DFT results

1. chalcopyrite ZnGeP2 (space group I-42d, tetragonal), under biaxial strain of -1% in the (110) plane: GGA-PBEsol (remark: doubtful) mean electronic dielectric constant ε∞ 12.15, direction-averaged n(0) 3.486 [experiment: unstrained ZnGeP2 (chalcopyrite, I-42d): electronic permittivity = 10.07, refractive index = 3.1 (mid-infrared)]
2. orthorhombic Sn4SiGe5 (space group Imm2, orthorhombic), under biaxial strain of -2% in the (010) plane: DFT-LDA V/N 25.1 Å³ per atom
3. triclinic Bi3SbS4Br4 (space group P1, triclinic): DFT-LDA V/N 26.1 Å³ per atom
4. orthorhombic Al2PtCu (space group Cmmm, orthorhombic): GGA-PBEsol (remark: doubtful: it relaxed to a cell whose proportions differ from the given one's by over 8%) aggregate shear-wave velocity VS 2.273 km s⁻¹, Debye temperature derived from elastic moduli 318.9 K
5. tetragonal Ga3P2As (space group I-4m2, tetragonal), under biaxial strain of -2% in the (001) plane: r²SCAN strain perpendicular to the (001) plane 1.701 %
6. monoclinic CdAg2SiSSe3 (space group Cm, monoclinic): PET-OMat-S (machine-learned potential) min. optical phonon freq. at Γ (imag. as negative) 30.57 cm⁻¹
7. tetragonal Ti2SiSn (space group I-4m2, tetragonal): r²SCAN ΔHf -0.36 eV per atom
8. cubic YSrBaAsO6 (space group F-43m, cubic): r2SCAN+D3(BJ)-ATM mean electronic dielectric constant ε∞ 3.975, direction-averaged n(0) 1.994, birefringence (ne − no) 0.000
9. V6RhNi (space group Pm-3): r²SCAN electronic DOS in a window of about ±0.2 eV centered on the Fermi energy 1.002 states/eV per atom
10. K2AuCoO4 (space group Pm): r²SCAN largest atomic spin magnetic moment 1.627 μ_B
11. Sc3VRu4 (space group P4/mmm): GGA-PBEsol (remark: without LO-TO splitting) highest Γ-point phonon frequency 338 cm⁻¹
12. tetragonal ZnK2Cl4 (space group I4/mmm, tetragonal): GGA-PBEsol ΔHf -1.64 eV per atom
13. tetragonal CdO (space group I4/m, tetragonal), +2.4% uniaxial strain parallel to [100]: r²SCAN (remark: without LO-TO splitting) highest Γ-point phonon frequency 553 cm⁻¹ [experiment: unstrained CdO (rocksalt, Fm-3m): highest zone-centre phonon = 262 cm⁻¹ (infrared measurements)]
14. monoclinic Sn2CdI4Br2 (space group C2/m, monoclinic): HSE computed energy gap 2.66 eV
15. tetragonal AuNiCo4 (space group P4/mmm, tetragonal): PBEsol+SOC total magnetic moment per atom 1.20 μ_B/atom
16. Pt2PdSi (space group Fmmm): r²SCAN electronic DOS in a window of about ±0.2 eV centered on the Fermi energy 0.227 states/eV per atom